First-principles data

## Al2GaSb2As (I4mm, no. 107)
LDA (VWN) results
computed energy gap: 0.0 eV

## Cu4CdSi2S7 (C2, no. 5)
mBJ results
electron band mass: 0.31 m₀

## Xe (P6_3/mmc, no. 194)
r²SCAN+D3(BJ)-ATM+SOC results
hole conductivity effective mass (directional harmonic mean): 1.452 m₀

## HfCrIr2 (P2/m, no. 10)
GGA-PBEsol results
Hf-site bond length averaged over the 12 nearest neighbours: 2.876 angstrom

## BaAu3Si (P4/nmm, no. 129)
HSE results
formation energy per atom: -0.5 eV/atom

## Nb2Ag (Fmmm)
r²SCAN results
D_calc: 9.234 g/cm³
mean nearest-neighbour distance: 2.776 angstrom
lattice parameter a: 3.448 angstrom
b-axis length: 4.352 angstrom
c: 14.08 angstrom
Nb-site bond length averaged over the 14 nearest neighbours: 3.025 angstrom

## MgZrIrIn (F-43m, no. 216)
optB86b-vdW results
volume: 18 Å³ per atom

## cubic CsSnCl3
r²SCAN results
volume: 34 Å³ per atom
measured: volume 33.35 Å³/atom (diffraction)

## La3YLu2O9 (P3m1), -1% biaxial strain in the (10-10) plane
SevenNet-0 (machine-learned potential) results
volume: 15 Å³ per atom

## InPd2SnBi (C2/m, no. 12)
HSE results
computed energy gap: 0.0 eV

## Fe3As2O8 (P-1, no. 2), -1% (001) biaxial strain
HISS results
largest single-site spin moment (m_max): 3.553 μB

## Ta2Mo5 (R-3m, no. 166), -2% (10-10) biaxial strain
r²SCAN results
lattice strain Δd/d0 of the (10-10) planes: 2.097 %